Simulation summary

crystal & symmetry & functional & remark & volume [Å³/atom] & expt. \\
\hline
Al$_2$NP & P3m1, No. 156 & BLYP & - & 16.1 & - \\
tetragonal SnO & - & LDA & - & 16.6 & volume 18.13 Å³/atom (296 K, diffraction) \\
Al$_2$CuCo & Cmme, No. 67 & EAM (force field) & doubtful: it relaxed to a cell whose proportions differ from the given one's by over 8% & 14.2 & - \\
AlIn$_5$N$_4$AsP & Cm, No. 8 & PET-MAD-S 1.6 (machine-learned potential) & - & 17.7 & - \\